First-principles data

rev-vdW-DF2 gives monoclinic PdGeS$_{2}$Se (space group C2/m, No. 12) (+0.75% isotropic strain within the (010) plane) a m$_{e}$* of 0.37 m_0. DFT-PBEsol gives tetragonal CrCa$_{2}$O$_{4}$ (space group I4/mmm, No. 139) a V/N of 11.4 Å³/atom. DFT-r2SCAN predicts that monoclinic Al$_{3}$Pd$_{4}$La (space group C2/m, No. 12) (+2% isotropic strain within the (0001) plane) has a density of electronic states g(E) within roughly 0.2 eV on either side of the Fermi level of 0.462 states/eV per atom, an E$_{strained}$ − E$_{unstrained}$ of 9.170 meV per atom and an average in-plane normal stress (+ tensile, − compressive) of 4.201 GPa. mBJ gives tetragonal Ga$_{2}$Sc$_{3}$N$_{5}$ (space group I-4m2, No. 119) (-1.2% isotropic strain within the (001) plane) an orientationally averaged effective hole mass (harmonic average) of 1.141 m_0. DFT-HSE06 predicts that tetragonal Ag$_{4}$Nb (space group I4/m, No. 87) has a calculated energy band gap of 0.00 eV. HSE12s predicts that D019 Mn3Ga (space group P63/mmc) has a net magnetization of 3.33 Bohr magnetons per atom. In experiments on it, the saturation moment per atom is 0.015 μB (Ni3Sn type (D0_19), 0 K, from saturation magnetization). DFT-r2SCAN gives rhombohedral Ir$_{6}$Nb$_{4}$Ta$_{3}$ (space group R-3m, No. 166) a ρ of 16.03 g/cm³, an average nearest-neighbour interatomic distance of 2.643 angstrom, a lattice parameter a of 5.284 angstrom, a lattice parameter c of 26.58 angstrom and an average distance from the Ir site to its 12 nearest neighbors of 2.802 angstrom. rev-vdW-DF2 predicts that HfVSe2Te2 (space group P3m1) (at 1.5 GPa) has a V/N of 24.0 Å³/atom. r2SCAN-L predicts that orthorhombic WNb$_{3}$ (space group Immm, No. 71) has a density of electronic states g(E) within roughly 0.2 eV on either side of the Fermi level of 1.076 states/eV per atom and a Fermi velocity averaged over the Fermi surface of 4.716 10⁵ m/s. MS0 predicts that SnSSe (space group Cmc21) has a calculated energy band gap of 1.21 eV. As measured, SnSSe (alloy, P-3m1) has a band gap of 1.59 eV (nanostructure, diffuse reflectance). PET-OMat-S (machine-learned potential) predicts that cubic MoWNbTa (space group P-43m, No. 215) has a shear sound speed (polycrystalline) of 2.103 km s⁻¹ and a Debye temperature from elastic constants of 274.7 K. HSE12 predicts that orthorhombic Ga$_{3}$PdPt$_{2}$LaCa$_{2}$ (space group Amm2, No. 38) (at 6 GPa) has a calculated energy band gap of 0.00 eV. DFT-HSE06 predicts that tetragonal NbScSr$_{2}$O$_{6}$ (space group P4/mcc, No. 124) has a V/N of 13.1 Å³/atom. DFT-PBEsol predicts that monoclinic TiWCa$_{2}$O$_{6}$ (space group C2/m, No. 12) has a bulk modulus K of 189 GPa. LAK predicts that tetragonal Mg$_{6}$YLu (space group P4/mmm, No. 123) (remark: doubtful) has a density of electronic states g(E) within roughly 0.2 eV on either side of the Fermi level of 0.740 states/eV per atom. DFT-PBEsol gives trigonal Zn$_{2}$Cd$_{2}$Se$_{3}$Te (space group P3m1, No. 156) a reflectance at 589 nm of 26.51 %, a n at 589 nm of 3.092, a 589 nm extinction coefficient of 0.292, a n at 193 nm of 1.861 and a 193 nm extinction coefficient of 2.274. vdW-DF-C09 predicts that orthorhombic Ga$_{5}$Ir$_{2}$Ba (space group Immm, No. 71) (applied [001]–[100] shear of +1.5%) has a density of electronic states g(E) within roughly 0.2 eV on either side of the Fermi level of 0.417 states/eV per atom. DFT-PBEsol gives cubic Ga$_{7}$Cd (space group Fm-3m, No. 225) a V/N of 18.2 Å³/atom. DFT-r2SCAN gives triclinic C$_{14}$H$_{10}$N$_{4}$O$_{4}$ (space group P-1, No. 2) a m$_{e}$* of 3.94 m_0. LC-ωPBE gives langasite-type Ba$_{3}$Fe$_{3}$Si$_{2}$TaO$_{14}$ (ferromagnetic alignment) a maximum spin magnetic moment on a single atom of 4.165 μ_B. PBEsol+DMFT gives tetragonal Al$_{4}$Co$_{5}$ (space group I4/mmm, No. 139) a largest long-lived d-shell local moment in the paramagnetic state of 0.522 μ_B, a largest instantaneous d-shell magnetic moment of 1.472 μ_B and a quasiparticle mass renormalization of 1.853. MACE-MPA-0 (machine-learned potential) gives trigonal CrMnMoO$_{6}$ (space group P312, No. 149) (remark: not the ground state) a lowest optical-branch frequency at the BZ center (negative for an imaginary mode) of 79.62 cm⁻¹. DFT-r2SCAN gives BaPtCdGa2 (space group I-4m2) (-0.75% uniaxial strain along [110]) an average Poisson strain of 0.325 %. r2SCAN+rVV10 gives BaZrGeO5 (space group C2/c) an E$_{onset}$ (α = 10 μm⁻¹) of 5.253 eV, a reflectance at 589 nm of 10.71 %, a n at 589 nm of 1.973, a 589 nm extinction coefficient of 0.000, a n at 193 nm of 2.254 and a 193 nm extinction coefficient of 1.066. DFT-r2SCAN gives tetragonal CdSb$_{2}$ (space group I4$_{1}$22, No. 98) an elastic stiffness coefficient c$_{33}$ of 64.07 GPa, an elastic stiffness coefficient c$_{44}$ of 25.33 GPa and a ν$_{H}$ of 0.293. DFT-PBEsol predicts that CrRu2Ni9 (space group P4/mmm) has a shear sound speed (polycrystalline) of 3.326 km s⁻¹ and a Debye temperature from elastic constants of 497.5 K. DFT-r2SCAN predicts that triclinic SnTiMg$_{4}$O$_{8}$ (space group P-1, No. 2) (-1% isotropic strain within the (001) plane) has a lattice parameter a of 5.638 angstrom, a b of 5.944 angstrom, a lattice parameter c of 6.037 angstrom, a ρ of 3.887 g/cm³, an average nearest-neighbour interatomic distance of 1.948 angstrom and a shortest O–neighbor distance in the first coordination shell of 1.936 angstrom. DFT-HSE06 predicts that orthorhombic FeMnGe (space group Pmmn, No. 59) has a density of electronic states g(E) within roughly 0.2 eV on either side of the Fermi level of 0.383 states/eV per atom, a spin polarization around the Fermi energy of -17.55 % and a maximum spin magnetic moment on a single atom of 3.590 μ_B. DFT-HSE06 predicts that orthorhombic AlKSTe (space group I2$_{1}$2$_{1}$2$_{1}$, No. 24) has a m$_{e}$* of 0.29 m_0. HLE17 predicts that KCdCrBr6 (space group P312) (+1% biaxial strain in the (0001) plane) has a net magnetization of 0.33 Bohr magnetons per atom. DFT-HSE06 gives orthorhombic Mo$_{9}$TiHf$_{2}$ (space group Immm, No. 71) a V/N of 16.2 Å³/atom. DFT-PBEsol predicts that cubic IrMoTaTi (space group F-43m, No. 216) has a bulk modulus K of 253 GPa.